First-principles data

ordered Mg0.25Cd0.5Zn0.25Te [Pm], aluminum at the zinc position, on 1 of 4 sublattice sites; PBEsol+D3(BJ) (remark: doubtful); net spin moment of the cell: 0.000 μB; largest spin moment on one atom: 0.000 μB
Zr3Ni (100) surface [Cmcm], 8.0-Å-thick slab; LDA; density of states within about 0.2 eV of the Fermi level: 1.190 states/eV per atom
ordered Cs0.5Rb0.5SnBi [Cm]; PET-OMat-S+D3(BJ) (machine-learned potential); transverse speed of sound in a polycrystal: 1.259 km/s; elastic Debye temperature: 120.8 K
SnSi7Ge8 [C2], P substituting for Ge (site 2 of 4), 1 in 24; HSE06; theoretical widest gap near the Fermi level: 0.835 eV; theoretical gap between filled and empty levels: 0.000 eV
ilmenite-type zinc tin trioxide [R-3], cadmium at the tin position, Cd doping level: 12.5%; GW (G₀W₀@r²SCAN); theoretical widest gap near the Fermi level: 1.589 eV; theoretical gap between filled and empty levels: 1.356 eV [experimental value: undoped ZnSnO3 (R-3): optical gap 3.7 eV (at an unstated temperature, by optical absorption)]
MoVSe2Te2 [Pm], sheet, 3 layers; rVV10; cleavage energy: 0.52 J/m²
NaC2O2 [P21/c], N substituting for O (4-fold site), 6.25% N; r²SCANh; theoretical widest gap near the Fermi level: 2.102 eV; theoretical gap between filled and empty levels: 2.102 eV; net spin moment of the cell: 1 μB; largest spin moment on one atom: 0.334 μB
ZrNb2Mo2, thin film exposing the (001) face, ≈9-Å-thick layer, indices in the ordered crystal's lattice basis; HSEsol; density of states within about 0.2 eV of the Fermi level: 0.903 states/eV per atom
PtCu (001) surface [I41/amd], 15.2-Å-thick slab; MEAM (force field); surface energy: 2.01 J/m²
Pb3SSeTe [P21/m], (110) surface, 7.7 Å film; r²SCAN; electron affinity: 3.43 eV
L12 Fe3Ge, bismuth at the iron position, Bi doping level: 16.7%; HSEsol; density of states within about 0.4 eV of the Fermi level: 0.387 states/eV per atom; spin polarisation near the Fermi level: -34.34 %; net spin moment of the cell: 14.98 μB; largest spin moment on one atom: 3.134 μB
BeZnCd8S4Te6 [Pm]; HSE06; volume: 29.2 Å³ per atom
RuN2 [Pnnm], W substituting for Ru, 1 in 8; optPBE-vdW; density of states within about 0.4 eV of the Fermi level: 0.416 states/eV per atom
Cd4Al6O12S [I-43m], neutral oxygen vacancy defect, periodic cell with 46 atoms; HSE06; theoretical widest gap near the Fermi level: 3.124 eV; theoretical gap between filled and empty levels: 3.124 eV
Sr2PdAg3Zn4 [P-4m2]; PET-OMAD-S (machine-learned potential); bulk modulus: 62 GPa
Mg2CdSe2Te (100) surface [Cmc21], 13.0-Å-thick slab; HLE16; electron affinity: 4.05 eV
V2Cr2GaSe8 (110) surface [Imm2], 15.1-Å-thick slab; HSE06; net magnetic moment: 0.69 μB per atom
YIn6 [P4/nbm]; HSE06; theoretical band gap: 0.00 eV
beryllium selenide [P4/nmm], neutral beryllium vacancy defect, periodic cell with 64 atoms; HSE06+D3(BJ) (remark: doubtful); net spin moment of the cell: 2 μB
TaPt5 (010) surface [Cmmm], 17.7-Å-thick slab; HSE06; theoretical band gap: 0.00 eV
Ag2Al7 [P-31m], (11-20) surface, 5.1 Å film; r²SCAN (remark: doubtful); density of states within about 0.2 eV of the Fermi level: 0.276 states/eV per atom
Y3SbO6 [R-3]; GGA-PBEsol (remark: doubtful); hole mass (harmonic mean over directions): 2.100 m_e
LaGa3 (001) surface [C2/m], 20.8-Å-thick slab; HSEsol; density of states within about 0.2 eV of the Fermi level: 0.228 states/eV per atom
YbFe2Ge2 (100) surface [I4/mmm], 7.7-Å-thick slab; r²SCAN (remark: 4f levels left out); theoretical band gap: 0.00 eV [experimental value: bulk YbFe2Ge2 (I4/mmm): band gap 0 eV (a metal, no gap)]